Simulation summary

Q: What does MACE-MPA-0 (machine-learned potential) give for orthorhombic calcium zirconium oxide (space group No. 62)?
A: The average volume per atom is 13.4 Å3/atom.
When CaZrO3 (Pnma) is measured, the volume is 12.87 Å³/atom (diffraction).

Q: What does TPSS give for NiCu5 (space group C2/m) (+2% biaxial strain in the (001) plane, other dimensions held)?
A: The mean density of states in a window of roughly ±0.2 eV centred on EF is 0.424 states/eV per atom.

Task: estimate the DFT-PBE result for MgCd4ZnTe6 (space group Cm) (+1% biaxial strain in the (001) plane).
Answer: mh* (harmonic average over directions) 0.188 m0, E_strain 1.067 meV atom⁻¹ and direction-averaged in-plane stress σip (positive for tension) 0.490 GPa

Task: estimate the MACE-MPA-0 (machine-learned potential) result for CdSnO3 (space group R32).
Answer: compression modulus 138 GPa
Measurements on CdSnO3 (phase not stated) find a bulk modulus of 185 GPa.

Task: estimate the DFT-HSE06 result for rhombohedral MgPbSeTe (space group No. 160).
Answer: calculated bandgap energy 0.90 eV

Task: estimate the r2SCAN+rVV10 result for rhombohedral LuLiRb₂Cl₆ (space group No. 166).
Answer: calculated bandgap energy 5.82 eV

Task: estimate the LAK result for trigonal PbSi₇C₄Ge₄ (space group No. 156) (P = 7.5 GPa).
Answer: calculated bandgap energy 0.00 eV

Q: What does GFN1-xTB (tight binding) give for SnSi3C4 (space group P-43m) (+1% uniaxial strain along [111], other dimensions held) (remark: without LO-TO splitting)?
A: The ω_max(Γ) is 717 cm^-1.

Task: estimate the BLYP result for orthorhombic NiPdGe₂ (space group No. 31) (remark: doubtful: it includes the strain energy of another functional's geometry).
Answer: ΔHf -0.16 eV per atom

Q: What does DFT-PBEsol give for hexagonal RuWN₂ (space group No. 194)?
A: The density ρ is 13.15 g/cm³, the mean nearest-neighbor separation is 2.135 Å, the lattice parameter a is 2.862 Å, the length of lattice vector c is 11.14 Å and the ⟨d⟩ from the W site to its 6 NNs is 2.108 Å.

Task: estimate the DFT-PBEsol result for cubic Zn₃CdS₄ (space group No. 215).
Answer: calculated Eg (direct) 1.717 eV
When Cd0.25Zn0.75S (alloy, P63mc) is measured, the band gap is 3.2 eV (film, optical absorption).

Q: What does DFT-r2SCAN give for rhombohedral zinc metastannate (space group No. 155)?
A: The compression modulus is 179 GPa.

Task: estimate the DFT-PBE result for tetragonal TiZrSr₂O₆ (space group No. 99).
Answer: average volume per atom 13.5 Å3/atom

Task: estimate the HSE06@PBE result for GaPO4 (space group C2221).
Answer: calculated bandgap energy 6.30 eV
In experiments on GaPO4 (P3121), the band gap is 7.1 eV.

Task: estimate the PBEsol+D3 result for a 2D slab of gallium(II) telluride (uniaxial strain of +2% in the sheet plane, transverse to the shortest primitive vector).
Answer: electron band mass 0.25 m0

Task: estimate the DFT-PBE result for a sheet of BiSb5Te9 (-1% uniaxial strain in its plane, at right angles to a shortest lattice vector).
Answer: electron band mass 0.10 m0